Computed values

| compound | symmetry | system | theory | remark | result | measured |
|---|---|---|---|---|---|---|
| Pt6GeSi2 | P31m | +2.25% biaxial strain in the (0001) plane, other dimensions held | PBEsol | - | electronic density of states near the Fermi level (within about 0.2 eV) 0.180 states/eV per atom; mean in-plane stress (negative in compression) 8.241 GPa | - |
| NaCl-type CaSe | - | +1.2% uniaxial deformation along [111] | LDA | - | mean atomic volume 24.7 A^3/atom | - |
| Pt2SSeTe2 | Pm | biaxially strained by -2% in the (001) plane | rev-vdW-DF2 | - | maximum first-shell bond length around sulfur 2.502 Å; out-of-plane strain ε_⊥ for the (001) orientation 1.498 % | - |
| ZrGeO4 | Cmmm | - | AM05 | - | ΔE_f -2.40 eV/atom | - |
| HfSnO4 | Cmmm | biaxially strained by +0.8% in the (100) plane | LDA | - | mean atomic volume 12.1 A^3/atom | - |
| ZrSn3S8 | R-3m | biaxially strained by -0.75% in the (0001) plane | r2SCAN | - | conduction-band effective mass 0.45 m0 | - |
| LiCaP | P-62m | biaxially strained by +1% in the (0001) plane | PBEsol | doubtful | average high-frequency dielectric constant 8.469; isotropically averaged refractive index n(λ → ∞) 2.910 | - |
| Fe3Co | Pmm2 | - | PBE | - | electronic density of states near the Fermi level (within about 0.2 eV) 1.364 states/eV per atom; ⟨v_F⟩ 2.746 10⁵ m/s | - |
| ScBCO | - | sheet | PBEsol | doubtful | electron affinity (EA) 4.29 eV | - |
| rock-salt SnSb | - | +1% uniaxial deformation along [001] | SCAN | - | mean atomic volume 28.9 A^3/atom | unstrained SnSb (Fm-3m): volume 28.79 Å³/atom (diffraction) |
| MnZnPBr | R3m | - | r²SCAN+rVV10 | - | computed band gap 0.00 eV | - |
| Hf5Al2C3 | R-3m | - | PBEsol | doubtful | electronic density of states near the Fermi level (within about 0.2 eV) 0.241 states/eV per atom | - |
| Hf2VC3 | P2/m | - | PET-OMat-S (machine-learned potential) | - | ΔE_f -0.72 eV/atom | - |
| RbLaAl2Ge2 | Pmm2 | in the CsLaAl2Ge2 lattice | LDA | - | electronic density of states near the Fermi level (within about 0.2 eV) 0.532 states/eV per atom | - |
| hexagonal ZnTe | P6_3mc | - | PBE | - | lowest zone-center optical phonon frequency (negative if imaginary) 42.95 cm⁻¹ | - |
| CaZrIr6Si4 | P6/mmm | under an applied pressure of 3 GPa | PBE | - | volume change -1.407 % | - |
| SnC | R3m | - | PBE | - | mean atomic volume 16.4 A^3/atom | - |
| In2AlN3 | I-4m2 | in the Ga2AlN3 lattice | PBE | - | computed smallest direct gap 1.092 eV | - |
| Ge5SiP6 | - | sheet | PBEsol | - | valence band maximum below the vacuum level 5.67 eV | - |
| Ta3Nb4N7 | C2/m | under an applied pressure of 6 GPa | PBEsol | - | computed band gap 0.00 eV | - |
| Y2TiN2O2 | P-6m2 | under an applied pressure of 2.5 GPa | PBE | - | mean atomic volume 13.3 A^3/atom | - |
| LaLuSc2O6 | P-3m1 | - | r2SCAN | - | unit-cell edge length a 3.641 Å; lattice parameter c 12.32 Å; crystal density 5.869 g/cm3; nearest-neighbor distance averaged over all atoms 2.114 Å; shortest bond length from Sc to its first coordination sphere 2.030 Å; maximum first-shell bond length around scandium 2.102 Å | - |
| Ti4HfCN4 | R3m | biaxially strained by -1.5% in the (0001) plane | PBEsol | - | unit-cell edge length a 2.992 Å; lattice parameter c 37.44 Å; crystal density 7.517 g/cm3; nearest-neighbor distance averaged over all atoms 2.120 Å; shortest bond length from Hf to its first coordination sphere 2.183 Å; maximum first-shell bond length around hafnium 2.190 Å | - |
| In2Al2Sb3As | R3m | - | PBE | - | computed band gap 0.00 eV | - |
| LiBiBr4 | C2/m | - | HSE06@PBE | - | computed smallest direct gap 3.479 eV | - |
| LiAuCuGa | F-43m | - | PET-OMat-S (machine-learned potential) | - | c11 82.09 GPa; c12 85.68 GPa; c44 48.64 GPa | - |
| Ta2WMoP4 | Pmm2 | under uniaxial strain of +1% in the [100] direction, other dimensions fixed | r2SCAN | - | nearest-neighbor distance averaged over all atoms 2.483 Å; shortest bond length from Mo to its first coordination sphere 2.468 Å; maximum first-shell bond length around molybdenum 2.477 Å | - |
| Ag2Se | Fm-3m | - | PBE+D3(BJ) | - | computed band gap 0.00 eV | Ag2Se (β): band gap 0.07 eV |
| CaPbPt6O8 | Pm-3 | - | PBE | - | mean atomic volume 12.9 A^3/atom | - |
| HoB2 | P6/mmm | biaxially strained by -2% in the (0001) plane | PBE+U | - | ⟨v_F⟩ 5.712 10⁵ m/s; highest spin magnetic moment among all atomic sites 3.998 Bohr magnetons; E_strain 12.31 meV per atom; mean in-plane stress (negative in compression) -8.075 GPa | - |
| CuAuClI | Pmm2 | - | PBE+D3(BJ) | doubtful | lattice parameter c 6.071 Å | - |
| TaGe2 | I4/mmm | - | rev-vdW-DF2 | - | lowest zone-center optical phonon frequency (negative if imaginary) 148.1 cm⁻¹ | - |